Calculated properties

| Compound | Space group | Case | experiment | Functional | Result |
|---|---|---|---|---|---|
| CaZnP | C2/m | +3% uniaxial strain along [010] | - | DFT-r2SCAN | calculated direct gap E$_{g}$,dir 1.008 eV |
| Mg2ZnO3 | P4/nmm | +1.5% uniaxial strain along [100] | - | ωB97X | calculated direct gap E$_{g}$,dir 9.961 eV |
| BeZn$_{4}$S$_{3}$Te$_{2}$ | R3m, rhombohedral | (10$\bar{1}$0) biaxial strain, ε = +2% | - | r²SCAN+D3(BJ)-ATM | calculated direct gap E$_{g}$,dir 0.722 eV |
| MgBe$_{2}$N$_{2}$ | P$\bar{3}$m1, trigonal | - | - | GW (G0W0@r²SCAN) | calculated direct gap E$_{g}$,dir 7.275 eV |
| Cu$_{2}$TeBr$_{6}$ | R$\bar{3}$, rhombohedral | - | - | optPBE-vdW | calculated direct gap E$_{g}$,dir 1.161 eV |
| Li$_{2}$O | P4$_{2}$/mnm, tetragonal | (110) in-plane biaxial strain of -3.6%, no out-of-plane cell relaxation | - | TASK | calculated direct gap E$_{g}$,dir 5.474 eV |
| SiGeCl$_{4}$ | Pmn2$_{1}$, orthorhombic | (100) biaxial strain, ε = +2% | - | r²SCAN+D3(BJ) | calculated direct gap E$_{g}$,dir 2.286 eV |
| MgSnO$_{3}$ | P2$_{1}$/m, monoclinic | (001) biaxial strain, ε = -3% | - | SOGGA11-X | calculated direct gap E$_{g}$,dir 5.222 eV |
| MgHgZn$_{2}$Te$_{4}$ | P3m1, trigonal | (0001) biaxial strain, ε = -1% | - | DFT-HSE06 | calculated direct gap E$_{g}$,dir 1.304 eV; E$_{strain}$ 1.650 meV atom⁻¹; average in-plane stress (σ$_{xx}$ + σ$_{yy}$)/2 (tensile > 0) -0.843 GPa |
| AgCuHgGeSe$_{4}$ | I$\bar{4}$, tetragonal | (100) biaxial strain, ε = +0.5% | - | HISS | calculated direct gap E$_{g}$,dir 0.919 eV; E$_{strain}$ 0.288 meV atom⁻¹; average in-plane stress (σ$_{xx}$ + σ$_{yy}$)/2 (tensile > 0) 0.361 GPa |
| InAl5N6 | P31m | - | - | DFT (LDA) | calculated direct gap E$_{g}$,dir 3.191 eV |
| GaAl3N4 | Amm2 | - | Al0.75Ga0.25N (alloy, wurtzite, P63mc): band gap = 5.25 eV (film, 300 K, deep-UV photoluminescence) | HSEsol | calculated direct gap E$_{g}$,dir 4.398 eV |
| Cu2In2SO3 | Cm | - | - | optPBE-vdW | calculated direct gap E$_{g}$,dir 0.444 eV |
| Ga$_{4}$AlP$_{4}$Sb | Imm2, orthorhombic | - | - | B1WC | calculated direct gap E$_{g}$,dir 1.544 eV |
| CsBi$_{2}$F$_{7}$ | Cmmm, orthorhombic | 7.5 GPa | - | AM05 | calculated direct gap E$_{g}$,dir 3.807 eV |
| GeSi$_{3}$ | P3m1, trigonal | (0001) biaxial strain, ε = -1.2% | - | mBEEF | calculated direct gap E$_{g}$,dir 1.397 eV |
| Li$_{3}$TaO$_{4}$ | I$\bar{4}$2m, tetragonal | - | Li3TaO4 (alloy, Fm-3m): smallest direct gap = 4.95 eV (diffuse reflectance) | GAM | calculated direct gap E$_{g}$,dir 5.580 eV |
| chalcostibite CuSbS$_{2}$ | Pnma, orthorhombic | (001) biaxial strain, ε = -0.5% | unstrained CuSbS2 (Pnma): smallest direct gap = 1.6 eV (300 K, optical absorption) | DFT-r2SCAN | calculated direct gap E$_{g}$,dir 1.042 eV |
| α-NaFeO2-type SrHfN$_{2}$ | - | (0001) biaxial strain, ε = -2% | - | HSEsol | calculated direct gap E$_{g}$,dir 1.693 eV |
| GaScIn$_{2}$N$_{4}$ | Cm, monoclinic | (100) biaxial strain, ε = +1% | - | DD-r²SCANH | calculated direct gap E$_{g}$,dir 2.663 eV |
| fergusonite LuTaO$_{4}$ | C2/c, monoclinic | (001) biaxial strain, ε = -1.6% | - | DFT-r2SCAN | calculated direct gap E$_{g}$,dir 4.615 eV |
| MgZnO$_{2}$ | Pmmn, orthorhombic | (100) biaxial strain, ε = +3% | MgZnO2 (alloy, P63mc): band gap = 4.5 eV (film) | DFT-HSE06 | calculated direct gap E$_{g}$,dir 4.228 eV |
| AgZnAsO$_{4}$ | I$\bar{4}$, tetragonal | - | - | DFT-HSE06 | calculated direct gap E$_{g}$,dir 3.407 eV |
| Fr$_{6}$S$_{2}$IBr | P$\bar{6}$m2, hexagonal | - | - | DFT-r2SCAN | calculated direct gap E$_{g}$,dir 1.854 eV |